According to DFT (PBE), rhombohedral Bi1 Sb1 Sn1 Zn1 (space group R3m, No. 160) has a crystal density of 7.557 g/cm^3, a nearest-neighbor distance averaged over all atoms of 2.951 Å, a unit-cell parameter a of 4.410 Å, a lattice parameter c of 20.15 Å and a mean distance between the zinc site and the 7 closest atoms of 2.943 Å.
According to DFT (r2SCAN), monoclinic ordered Ga0.5Al0.5P0.5Sb0.5 (space group Pm, No. 6) has a crystal density of 4.227 g/cm^3 and a nearest-neighbor distance averaged over all atoms of 2.470 Å.
At the DFT (PBE) level, rhombohedral cobalt aluminide (CoAl) (space group R-3m, No. 166) shows a crystal density of 5.771 g/cm^3, a nearest-neighbor distance averaged over all atoms of 2.492 Å, a unit-cell parameter a of 2.714 Å, a lattice parameter c of 11.63 Å and a shortest distance between cobalt and a neighbouring atom of 2.492 Å. When CoAl (Pm-3m) is measured, the density is 6.1 g/cm³.
At the DFT (PBE) level, rhombohedral aluminum sulfide (Al2S3) (space group R-3, No. 148) shows a crystal density of 2.765 g/cm^3, a nearest-neighbor distance averaged over all atoms of 2.402 Å, a unit-cell parameter a of 6.037 Å, a lattice parameter c of 17.14 Å and a mean distance between the aluminum site and the 6 closest atoms of 2.430 Å. When Al2S3 (wurtzite, P63mc) is measured, the density is 2.55 g/cm³.
According to DFT (PBE), rhombohedral Al1 Lu1 O6 Sc2 (space group R3, No. 146) has a crystal density of 5.575 g/cm^3, a nearest-neighbor distance averaged over all atoms of 2.008 Å, a unit-cell parameter a of 5.306 Å, a lattice parameter c of 14.21 Å and a mean distance between the lutetium site and the 6 closest atoms of 2.240 Å.
According to DFT (PBE), trigonal ordered Ga0.5In0.5CuO2 (space group P-3m1, No. 164) has a crystal density of 6.091 g/cm^3, a nearest-neighbor distance averaged over all atoms of 1.922 Å, a unit-cell parameter a of 3.186 Å, a lattice parameter c of 11.64 Å and a mean distance between the gallium site and the 6 closest atoms of 2.075 Å.
According to DFT (PBE), Zn4Se3S (space group Pm-3m) has a crystal density of 5.893 g/cm^3, a nearest-neighbor distance averaged over all atoms of 2.654 Å, a unit-cell parameter a of 5.307 Å and a mean distance between the zinc site and the 6 closest atoms of 2.654 Å.
According to DFT (PBEsol), fcc antimony has a crystal density of 7.700 g/cm^3, a nearest-neighbor distance averaged over all atoms of 3.336 Å, a unit-cell parameter a of 4.718 Å and a mean distance between the antimony site and the 12 closest atoms of 3.336 Å. In experiments on it, a = 4.61 Å (diffraction). In experiments on Sb (hex, R-3m), the density is 6.697 g/cm³.
At the DFT (PBEsol) level, tetragonal Co2 K1 O6 Sc1 (space group P4/mmm, No. 123) shows a crystal density of 4.906 g/cm^3, a nearest-neighbor distance averaged over all atoms of 1.972 Å, a unit-cell parameter a of 5.392 Å, a lattice parameter c of 3.468 Å and a mean distance between the scandium site and the 12 closest atoms of 2.478 Å.
At the DFT (PBEsol) level, rhombohedral Nb1 S4 Ti1 (space group R-3m, No. 166) shows a crystal density of 4.692 g/cm^3, a nearest-neighbor distance averaged over all atoms of 2.448 Å, a unit-cell parameter a of 4.510 Å, a lattice parameter c of 16.21 Å and a mean distance between the sulfur site and the 4 closest atoms of 2.574 Å.
According to DFT (PBEsol), MgZnAl4O8 (space group F-43m) (+2.4% biaxial strain in the (001) plane) has a crystal density of 3.957 g/cm^3, a nearest-neighbor distance averaged over all atoms of 1.917 Å, a shortest Zn–X distance (X in the first shell) of 1.969 Å, a distance from Zn to its farthest first-shell neighbor of 1.969 Å and a lattice strain Δd/d_0 of the (001) planes of -2.739 %.
At the DFT (PBEsol) level, PbAl2ZrO6 (space group P4/mmm) shows a crystal density of 7.333 g/cm^3, a nearest-neighbor distance averaged over all atoms of 1.986 Å, a unit-cell parameter a of 3.690 Å, a lattice parameter c of 7.457 Å and a mean distance between the lead site and the 12 closest atoms of 2.749 Å.